Simulation summary

At the DFT (PBEsol) level, Al2 B3 N5 in R3m (under 20 GPa) shows a cell volume per atom of 7.2 Å^3/atom.
At the HSE06+D3(BJ) level, O1 P2 S2 in Cmc2$_{1}$ shows a formation energy of -0.47 eV/atom.
According to r2SCAN meta-GGA, In3 P1 Te2 in I4/mmm (remark: doubtful: it relaxed to a cell whose proportions differ from the given one's by over 8%) has a bulk elastic modulus of 38 GPa.
According to DFT (PBEsol), gamma'-MoC in P63/mmc has a lowest optical phonon frequency at Γ (imaginary shown as negative) of 151.1 cm⁻¹.
According to HSE06 hybrid DFT, Hg1 Mg2 Se8 Zn5 in P3m1 has a lowest optical phonon frequency at Γ (imaginary shown as negative) of 18.86 cm⁻¹.
At the DFT-LDA level, Mg4 Sc1 Sr1 in F$\bar{4}$3m (uniaxial [110] strain of +0.8%) shows a N(E) within ~0.2 eV of E$_{F}$ of 0.926 states/eV per atom.
At the HISS level, Ag1 Cu1 Si1 Te4 Zn1 in I$\bar{4}$ shows a calculated minimum direct band gap of 1.262 eV.
At the DFT (PBEsol) level, Ca1 H1 Sb1 Zn1 in R$\bar{3}$m shows a harmonic mean of the directional hole effective masses of 0.158 m0, a modulus of rigidity (Hill average) of 32.78 GPa, a Young's modulus (Voigt–Reuss–Hill average) of 80.42 GPa, a C11 of 102.2 GPa and a C12 of 31.14 GPa.
According to DFT (PBEsol), Au1 Co1 Na2 O4 in Pm has a maximum site-projected spin moment of 1.453 Bohr magnetons.
At the HSE06 hybrid DFT level, H6 K1 Na4 Rb1 in C2/m (remark: doubtful: it includes the strain energy of another functional's geometry) shows an enthalpy of mixing ΔH$_{mix}$ from the Immm end members KNa$_{2}$H$_{3}$ and RbNa$_{2}$H$_{3}$ of 1.391 meV atom⁻¹.
At the r2SCAN meta-GGA level, Cu2 Hf1 Ir1 in P4/mmm (cell parameters taken from HfIrRh$_{2}$) shows an intrinsic resistivity at 300 K of 27.7 micro-ohm cm.
At the HISS+SOC level, F6 Ga1 Hg1 Rb1 in P312 (remark: doubtful) shows a harmonic mean of the directional hole effective masses of 4.775 m0.
At the HSE06 hybrid DFT level, KAlS2 in C2 shows a calculated E$_{g}$ of 4.38 eV.
At the r2SCAN meta-GGA level, Al4 As1 N1 P2 in Pmm2 (uniaxial [001] strain of -1%) shows a longest As bond length in the first coordination shell of 2.393 angstrom.
At the HSE06 hybrid DFT level, Hg2 S3 Te1 Zn2 in Cm shows a formation energy of -0.52 eV/atom.
According to SevenNet-0 (machine-learned potential), Se5 Ta2 in Cmmm has a cell volume per atom of 29.4 Å^3/atom.
In the lab, Ba1 Mg1 Si1 (P4/nmm) shows a volume of 27.88 Å³/atom (diffraction). According to r2SCAN meta-GGA, Ba1 Mg1 Si1 in P4/nmm has a cell volume per atom of 30.8 Å^3/atom.
At the HSE06 hybrid DFT level, Y3BiO in Pm-3m shows a cell volume per atom of 22.0 Å^3/atom.
At the MACE-MPA-0 (machine-learned potential) level, Ag1 Nb4 Pd1 in Cmmm shows a lowest optical phonon frequency at Γ (imaginary shown as negative) of 73.05 cm⁻¹.
At the DFT (PBEsol) level, Al3 As8 Ga1 In4 in I$\bar{4}$m2 shows a transverse acoustic velocity v$_{T}$ in polycrystalline form of 2.559 km s⁻¹ and a θ$_{D}$ from elastic constants of 289.1 K.
At the DFT-LDA level, Au3 Te4 V1 in P$\bar{4}$3m (cell parameters taken from Ag$_{3}$VTe$_{4}$) shows a lowest optical phonon frequency at Γ (imaginary shown as negative) of 37.85 cm⁻¹.
According to PET-OMAD-S (machine-learned potential), InGa4PAs4 in Cm has a bulk elastic modulus of 63 GPa.
According to DFT (PBEsol), Fe1 V4 W3 in Im$\bar{3}$m ([110]–[001] shear strain: +1.8%) has a lowest optical phonon frequency at Γ (imaginary shown as negative) of 138.8 cm⁻¹.
At the HISS+SOC level, Se2 Sn1 Zn1 in P6$_{3}$mc shows a calculated minimum direct band gap of 1.780 eV.
At the r2SCAN meta-GGA level, In1 Pd3 Pt4 in I4/mmm (cell parameters taken from Pt$_{4}$Pd$_{3}$Al) (remark: without LO-TO splitting) shows an ω$_{max}$(Γ) of 228 cm⁻¹.
At the SOGGA11 level, Sb1 Sn1 V6 in Pm$\bar{3}$ shows a cell volume per atom of 15.9 Å^3/atom.
According to DFT (PBEsol), Al3 Hf2 Mn1 Ti1 in P6mm (uniaxial [11$\bar{2}$0] strain of +1%) (remark: without LO-TO splitting) has an ω$_{max}$(Γ) of 496 cm⁻¹.
According to TM, Mn6 N1 in P$\bar{3}$1m ((0001)-plane biaxial strain: +1.6%) has a cell volume per atom of 10.0 Å^3/atom.
According to HSE06 hybrid DFT, Cu2 Mg1 S4 Si1 in I$\bar{4}$2m has an electron effective mass m* of 0.27 m0.
According to r2SCAN meta-GGA, SrRuIrSe6 in P312 has a cell volume per atom of 23.4 Å^3/atom.
According to r2SCAN meta-GGA, CaBi in P63/mmc has a cell volume per atom of 34.8 Å^3/atom.
As measured, BaO (Fm-3m) at ambient pressure has a highest zone-centre phonon of 146 cm⁻¹ (infrared TO mode). According to DFT (PBEsol), rock-salt barium oxide in Fm$\bar{3}$m (under 4 GPa) (remark: without LO-TO splitting) has an ω$_{max}$(Γ) of 107 cm⁻¹.